First-principles data

GaAl4BP6 (Cm), +3% uniaxial strain along [010], other dimensions held by HSE => calculated band gap 1.8 eV
CuCd₆ (R-3) by HSE => enthalpy of formation 0.0 eV/atom
Fe₂CsSb₂ (I4/mmm) by GGA-PBEsol => crystal density 6.748 g/cm³, mean distance to the closest neighbouring atom 2.768 angstrom, a-axis lattice constant 3.595 angstrom, c 18.59 angstrom, average Sb-site bond length (4 nearest neighbors) 2.581 angstrom [experiment: a = 4.074, c = 14.838 Å]
In₂Pt₅Sc (I4/mmm) by PET-OMat-S (machine-learned potential) => lowest zone-centre optic mode frequency (negative when imaginary) 69.61 cm⁻¹